Simulation summary

* monoclinic Lu<sub>2</sub>C<sub>2</sub>N<sub>4</sub>O (C2/c, monoclinic), -1.5% equibiaxial strain in (001): PBEsol calculated minimum direct band gap 3.654 eV
* Fr9SbAs2 (Immm): HISS calculated minimum direct band gap 0.761 eV
* triclinic C<sub>8</sub>H<sub>7</sub>ClO<sub>2</sub>Ru (P-1, triclinic), at 4 GPa: HSE06+D3 calculated minimum direct band gap 3.925 eV
* rhombohedral CrNa<sub>2</sub>O<sub>4</sub> (R-3, rhombohedral), (0001) in-plane biaxial strain of +1%, no out-of-plane cell relaxation: HSE06 calculated minimum direct band gap 4.419 eV
* orthorhombic F (Cmce, orthorhombic), at 2 GPa: rVV10 calculated minimum direct band gap 2.469 eV
* BaSrCu2O8 (P1): MN15 calculated minimum direct band gap 4.225 eV
* orthorhombic S (Pnnm, orthorhombic), +2.4% equibiaxial strain in (010): GW (G₀W₀@r2SCAN) calculated minimum direct band gap 3.925 eV
* orthorhombic AuAgSr<sub>4</sub>O<sub>6</sub> (Cmcm, orthorhombic), at 20 GPa: M08-SO calculated minimum direct band gap 5.707 eV
* monoclinic HgCs<sub>2</sub>Se<sub>2</sub> (C2/m, monoclinic), (001) in-plane biaxial strain of +2.4%, no out-of-plane cell relaxation: HSEsol calculated minimum direct band gap 2.484 eV; vs measured: HgCs2Se2 (Pbam): optical gap 3.0 eV (at an unstated temperature, by diffuse reflectance, on a powder)
* trigonal ZnMgSrF<sub>6</sub> (P312, trigonal), -0.5% equibiaxial strain in (0001): HSE06 calculated minimum direct band gap 7.822 eV, strain energy 0.350 meV atom⁻¹, mean biaxial stress (tension positive) -0.569 GPa
* monoclinic HgZn<sub>3</sub>SSe<sub>3</sub> (Pm, monoclinic): LMBJ calculated minimum direct band gap 1.799 eV
* tetragonal AuCuK<sub>2</sub>Cl<sub>6</sub> (I4/mmm, tetragonal): HSE06 calculated minimum direct band gap 1.252 eV
* tetragonal SnMgLi<sub>2</sub>S<sub>4</sub> (I-4, tetragonal): TASK calculated minimum direct band gap 3.892 eV
* TiSnPtSe6 (P312): HSE06 calculated minimum direct band gap 1.144 eV
* monoclinic Sn<sub>3</sub>Si<sub>2</sub>GeN<sub>8</sub> (Cm, monoclinic), at 2.5 GPa: DD-RSH-CAM calculated minimum direct band gap 2.832 eV
* hexagonal TiSiC<sub>2</sub> (P6<sub>3</sub>mc, hexagonal), +1.5% axial strain in the [11-20] direction: r²SCAN calculated minimum direct band gap 1.493 eV
* monoclinic C<sub>5</sub>H<sub>13</sub>O<sub>3</sub>P (P2<sub>1</sub>/c, monoclinic), at 1 GPa: HSE06+D3 calculated minimum direct band gap 6.932 eV
* trigonal Zn<sub>5</sub>PbS<sub>6</sub> (P3m1, trigonal): LDA calculated minimum direct band gap 1.017 eV
* trigonal Al<sub>3</sub>InB<sub>2</sub>N<sub>6</sub> (P3m1, trigonal), at 10 GPa: optB88-vdW calculated minimum direct band gap 1.169 eV
* orthorhombic GaAl<sub>2</sub>LuN<sub>4</sub> (Cmmm, orthorhombic): HSE06 calculated minimum direct band gap 3.615 eV, m<sub>h</sub>* (harmonic average over directions) 0.559 m0
* RbZnInCl6 (P312), on the lattice of CsZnInCl6: LDA calculated minimum direct band gap 3.452 eV
* PtO<sub>2</sub>, atomically thin sheet: HSE06@PBE calculated minimum direct band gap 3.830 eV
* monoclinic Mg<sub>2</sub>Fr<sub>4</sub>TeSe<sub>3</sub> (Cm, monoclinic): PBEsol calculated minimum direct band gap 2.078 eV
* orthorhombic Ba<sub>2</sub>ZnSbBi (Cmc2<sub>1</sub>, orthorhombic): HSE06 calculated minimum direct band gap 0.546 eV
* tetragonal Zn<sub>2</sub>HgCd<sub>2</sub>Te<sub>5</sub> (I-4m2, tetragonal): evGW0@r2SCAN calculated minimum direct band gap 1.588 eV
* orthorhombic Au<sub>2</sub>CsAs (Cmcm, orthorhombic): HSE06 calculated minimum direct band gap 1.756 eV
* trigonal Al<sub>2</sub>In<sub>4</sub>PAs<sub>5</sub> (P3m1, trigonal): LDA (remark: doubtful: the gap is so narrow that the bands may be crossed or inverted) calculated minimum direct band gap 0.136 eV
* rhombohedral SnAl<sub>2</sub>I<sub>6</sub> (R3, rhombohedral), constrained to the Ga<sub>2</sub>SnI<sub>6</sub> lattice: SCAN+rVV10 calculated minimum direct band gap 2.454 eV
* triclinic C<sub>4</sub>H<sub>6</sub>N<sub>4</sub>O<sub>3</sub>S<sub>2</sub> (P-1, triclinic), -1% equibiaxial strain in (100): DD-r2SCANH calculated minimum direct band gap 6.216 eV
* rhombohedral GaAlO<sub>3</sub> (R3c, rhombohedral): HSE06 calculated minimum direct band gap 5.926 eV; vs measured: GaAlO3 (alloy, R-3c): band gap 6.45 eV (film, XPS energy-loss onset)
* triclinic C<sub>2</sub>H<sub>7</sub>N<sub>3</sub>O<sub>2</sub> (P-1, triclinic): DD-r2SCANH calculated minimum direct band gap 7.131 eV
* Sc2Al3P3S3 (Pmm2): HSE06 calculated minimum direct band gap 2.813 eV